Calculated properties

| compound | space group | case | theory | remark | result | measured |
|---|---|---|---|---|---|---|
| fluorite-type cobalt disilicide | - | - | rSCAN | - | average volume per atom 12 Å³/atom | volume 12.87 Å³/atom (diffraction) |
| ZrTiV2N4 | P2/m | - | SCAN | doubtful | density of states within about 0.2 eV of the Fermi energy 0.514 states/eV per atom | - |
| O1 S3 Zn4 | Cm | - | WC | doubtful: it includes the strain energy of another functional's geometry | E_form -0.9 eV atom⁻¹ | - |
| Al2 Cu1 Rh1 | P4/mmm | - | r2SCAN+rVV10 | - | calculated electronic band gap 0.0 eV | - |
| SnSi5C6 | P31m | - | r2SCAN | - | reciprocal of the direction-averaged inverse hole effective mass 0.637 m₀ | - |
| As1 Hg1 I2 N1 | Amm2 | same cell size and shape as HgPNI2 | rev-vdW-DF2 | - | average nearest-neighbor distance 2.303 Å; average distance from the As site to its first coordination shell 1.650 Å | - |
| lanthanum copper oxyselenide | P4/nmm | - | GW (G₀W₀@PBE) | - | calculated electronic band gap 2.5 eV | band gap 2.8 eV (ZrCuSiAs type) |
| Ca3Mn2O7 | Cmcm | -3.6% uniaxial strain along [001] | MACE-MPA-0+D3(BJ) (machine-learned potential) | - | energy difference ΔE with respect to the unstrained lattice 9.820 meV atom⁻¹; uniaxial stress (+ tensile, − compressive) -7.863 GPa | - |
| iron | Fm-3m | - | revPBE | doubtful | average volume per atom 10 Å³/atom | Fe (Im-3m): volume 11.76 Å³/atom (298 K, diffraction) |
| Cd1 O2 Sn1 | P2_1/m | P = 3 GPa | PBE+D3(BJ) | - | longest Cd bond length in the first coordination shell 2.406 Å; change in cell volume -4.689 % | - |
| Cd6 S5 Se1 | P3m1 | - | HSE06@PBE | - | calculated direct band gap 1.615 eV | - |
| Hf1 O8 Ti3 | Immm | - | PBEsol | doubtful: it includes the strain energy of another functional's geometry | E_form -3.2 eV atom⁻¹ | - |